formula; symmetry; experiment; theory; result
Ba4KO5(011) surface; Immm; -; r2SCAN+rVV10; surface energy per unit area 0.58 J/m²
AlW; P4/nmm; -; r²SCAN; E_form -0.12 eV atom⁻¹
As4BaCu2; Fddd; -; r²SCAN; "crystal density 6.02 g/cc; energy above the convex hull of competing phases -3 meV atom⁻¹; crystal binding energy relative to isolated atoms 3.51 eV atom⁻¹; N(EF) 0.24 per eV per atom"
Fe14GeV; Cmmm; -; r²SCAN; E_form -0.05 eV atom⁻¹
Ag3Hf; P4/nmm; -; r²SCAN; "shear modulus μ 32 GPa; elastic modulus (E) 88 GPa"
As2ScZr; R-3m; -; r²SCAN; "crystal density 5.84 g/cc; energy above the convex hull of competing phases 14 meV atom⁻¹; crystal binding energy relative to isolated atoms 5.32 eV atom⁻¹; N(EF) 0.43 per eV per atom"
Ca10InNb5O24; P-1; -; HSE; V/N 12.7 Å^3/atom
MgZn4O5; P3m1; -; HSE; "lattice thermal conductivity along the a axis at room temperature from the Boltzmann transport equation with HSE06 40.88 W/m-K; HSE06 phonon thermal conductivity in the b direction at room temperature from Boltzmann transport theory 40.88 W/m-K; lattice part of the thermal conductivity parallel to c at room temperature (Boltzmann transport theory, HSE06 hybrid DFT) 21.89 W/m-K; phonon mean free path at which the normalized cumulative κL reaches 0.5 (BTE with HSE06, T = 300 K) 126.0 nm; HSE06-BTE average κ_lat at room temperature with no isotope scattering 37.69 W/m-K; HSE06-BTE ratio of four-phonon to total scattering for heat-conducting modes at room temperature 8.1 %"
AlCdSbTe; Pmn21; -; HSE; "theoretical minimum direct band gap 1.84 eV; theoretical energy gap including spin-orbit interaction 1.61 eV"
As2Pd2Sr; I4/mmm; -; Meep, on r2SCAN; "wire-grid polarizer extinction ratio at 248 nm 24.2 dB; optical transmission through the wire-grid polarizer (WGP) at 248 nm 45 %"
BeCu2SiTe4; I-4; -; r2SCAN+rVV10; compression modulus 62 GPa
BeCr2O4; Pnma; ordered moment 2.75 μB (for Cr, 4.2 K, Cr II site); r2SCAN+U; "largest atomic magnetic moment 2.46 μB; magnetization 0.00 T; min(E_non-FM) − EFM -13 meV per magnetic atom"
AlGeO5Y; Pbam; -; HSE; theoretical minimum direct band gap 5.95 eV
lanthanum copper oxysulfide (LaCuOS); P4/nmm; volume 17.00 Å³/atom (diffraction); r²SCAN; V/N 16.9 Å^3/atom
O6Sc5; C2/m; -; anisotropic Eliashberg theory in r2SCAN; Tc (anisotropic Eliashberg, r2SCAN) 6.1 K
CuNbO3; C2/m; optical gap 2.0 eV (at an unstated temperature); HSE; theoretical band gap 2.37 eV